Calculated properties

r2SCAN meta-GGA run on LiMgCuBe3 (R3m) finished: intrinsic resistivity at 300 K = 8.1 μΩ cm
DFT (PBEsol) run on cubic YZr3N4 (Pm-3m) finished: intrinsic resistivity at 300 K = 13.3 μΩ cm
r2SCAN meta-GGA run on orthorhombic CaAuIn2 (Cmcm) finished: intrinsic resistivity at 300 K = 15.2 μΩ cm [measured: resistivity = 25 μΩ cm (295 K)]
r2SCAN meta-GGA run on ZrNbGe (I4/mmm) finished: intrinsic resistivity at 300 K = 18.0 μΩ cm
DFT (PBEsol) run on B2 RuAl (Pm-3m) finished: intrinsic resistivity at 300 K = 6.6 μΩ cm [measured: resistivity = 14.3 μΩ cm (polycrystal, 300 K, van der Pauw)]
r2SCAN meta-GGA run on rhombohedral CoNi2Be2Si2 (R-3m) finished: intrinsic resistivity at 300 K = 5.4 μΩ cm
r2SCAN meta-GGA run on orthorhombic La2RhSn4 (Amm2) finished: intrinsic resistivity at 300 K = 82.2 μΩ cm
DFT (PBEsol) run on tetragonal MgNi3Be2 (P4/mmm) finished: intrinsic resistivity at 300 K = 4.6 μΩ cm
DFT (PBEsol) run on tetragonal Pt5HgAs (P4/mmm) finished: intrinsic resistivity at 300 K = 15.1 μΩ cm
DFT (PBEsol) run on SrZnGe (P63/mmc) finished: intrinsic resistivity at 300 K = 94.6 μΩ cm
DFT (PBEsol) run on Nb2GeC MAX phase (P63/mmc) finished: intrinsic resistivity at 300 K = 18.9 μΩ cm
DFT (PBEsol) run on Hf2CAs (P63/mmc) finished: intrinsic resistivity at 300 K = 38.4 μΩ cm
r2SCAN meta-GGA run on cubic V6IrGa (Pm-3) finished: intrinsic resistivity at 300 K = 78.3 μΩ cm
DFT (PBEsol) run on trigonal CaTi2N3 (P-3m1) finished: intrinsic resistivity at 300 K = 50.9 μΩ cm
r2SCAN meta-GGA run on tetragonal LaRu2Si2 (I4/mmm) finished: intrinsic resistivity at 300 K = 16.7 μΩ cm
r2SCAN meta-GGA run on orthorhombic NaLiAu (Fmmm) finished: intrinsic resistivity at 300 K = 6.3 μΩ cm